Computed values

hybrid DFT (HSE06) predicts that a neutral gold-on-thorium antisite defect in K2ThAu2Te4 [C2/m] (supercell size: 36 atoms) has a theoretical max. energy gap near E_F of 0.789 eV and a theoretical occupied-unoccupied gap of 0.000 eV. hybrid DFT (HSE06) predicts that FeGa3 (iron trigallide) [P4_2/mnm] has a theoretical max. energy gap near E_F of 0.964 eV and a theoretical occupied-unoccupied gap of 0.964 eV. hybrid DFT (HSE06) predicts that a scandium atom occupying a bismuth lattice site in tetradymite-type Bi2Se2Te (1 out of 14) has a theoretical max. energy gap near E_F of 1.535 eV and a theoretical occupied-unoccupied gap of 1.535 eV. In experiments on undoped Bi2Se2Te (alloy, R-3m), the band gap is 0.25 eV (ARPES at 10-80 K). vdW-DF-cx predicts that Sr3CaIrO6 [R-3c] has a theoretical max. energy gap near E_F of 2.434 eV and a theoretical occupied-unoccupied gap of 0.000 eV.